Simulation summary

When a sheet of BiNbS2Se2 (Pm) (2 layers) is calculated with r²SCAN+rVV10 (remark: doubtful), the CBM depth below vacuum is 5.38 eV.

When a (112̄0)-oriented BiSb₃ surface (R3m) (8.7 Å film) is calculated with PBEsol, the mean nearest-neighbour distance is 2.920 angstrom, the film thickness (nucleus to nucleus) is 6.984 angstrom and the shortest interatomic distance is 2.881 angstrom.

We ran AM05 on a (112̄0)-oriented CaMg surface (R3̄m) (14.8 Å film) and found that its calculated VBM–CBM gap is 0.00 eV.

When Mg2ZnCdW4O16 (C2) is calculated with PBE, the harmonic mean of the directional hole effective masses is 2.264 m0.

We ran PBEsol on a neutral missing Sb atom in ullmannite-type NiSbSe (24-atom cell) and found that its electronic DOS in a window of about ±0.4 eV centered on the Fermi energy is 0.526 states/eV per atom.

We ran PBE on the (110) surface plane of hawleyite (cadmium sulfide) (4.1 Å film) and found that its surface energy is 0.28 J/m².

We ran PBE on CuAg₃O₂ (R3̄m) and found that its E_form is -0.21 eV atom⁻¹.

When a (010)-oriented M-yttrium tantalate surface (C2/c) (11.1 Å film) is calculated with PBE, the calculated VBM–CBM gap is 3.69 eV. When bulk YTaO4 (C2/c) is measured, the band gap is 5.0 eV (transmittance).

When MoGeSi (I4mm) is calculated with PBEsol, the volume is 14.1 Å3/atom.

When W incorporated on the Mo sublattice in molybdenum trifluoride (R3̄c) (1 in 8) is calculated with rev-vdW-DF2, the calculated widest gap in the density of states around EF is 0.878 eV and the calculated energy separation between the highest filled and lowest empty states is 0.878 eV.

When TaV₂ (I4₁/amd) (under -1.5% of biaxial strain in the (001) plane) is calculated with PBE (remark: doubtful: the average over energy may be far from the value at the Fermi level itself, and can even change the other way), the electronic DOS in a window of about ±0.4 eV centered on the Fermi energy is 0.977 states/eV per atom.

When a two-dimensional (2D) nanosheet of SnGeS₂ (P2₁/m) (2 layers) is calculated with HSE06@PBE, the CBM depth below vacuum is 3.71 eV.

When ScGa₂AlO₆ (R3) is calculated with SevenNet-l3i5 (machine-learned potential), the volume is 10.2 Å3/atom.

When Se incorporated on the Cl sublattice in Ca₂AsCl (P3m1) (1 in 9) is calculated with r2SCAN, the substitutional energy is 1.82 eV.

When neutral Lu on the Ru site (site 1 of 2) in LuRu₃C (Cmmm) (under +2.4% of biaxial strain in the (110) plane (on the ordered crystal's own axes), 30-atom cell) is calculated with PBEsol, the electronic DOS in a window of about ±0.4 eV centered on the Fermi energy is 0.738 states/eV per atom.

When a (001)-oriented Hf₂ZrMoPb₂ surface (Immm) (15.1 Å film) is calculated with PBE (remark: doubtful: it includes the strain energy of another functional's geometry), the surface energy is 0.52 J/m².